Simulation summary

- KLiAu2S2 (Amm2): DFT-PBE mean atomic volume 26.6 Å^3/atom
- trigonal CaCd₂As₂ (P3̄m1): DFT-PBEsol mean atomic volume 23.4 Å^3/atom; vs lab value: volume 23.99 Å³/atom (diffraction)
- rock-salt ZrN (Fm-3m): DFT-PBEsol mean atomic volume 11.8 Å^3/atom; vs lab value: volume 11.99 Å³/atom (diffraction)
- tetragonal ordered HgS₀.₅Se₀.₅ (P4̄m2): revPBE+D3(BJ) mean atomic volume 27.5 Å^3/atom
- orthorhombic AuAg₂Bi₂ (Cmce), (100) in-plane biaxial strain of +1.2%: DFT-r2SCAN mean atomic volume 23.7 Å^3/atom
- orthorhombic potassium nitrate (Pmmn), relaxed from P21/c: DFT-PBE mean atomic volume 14.8 Å^3/atom; vs lab value: KNO3 (R3m): volume 15.04 Å³/atom (123 K, diffraction)
- trigonal Zr₃S₂Se₄ (P3̄m1): PBE+D3(BJ) mean atomic volume 23.5 Å^3/atom
- trigonal ordered Ge₀.₂₅Si₀.₇₅C (P3m1), pressure: 5 GPa: CHGNet 0.3.0 (machine-learned potential) mean atomic volume 10.8 Å^3/atom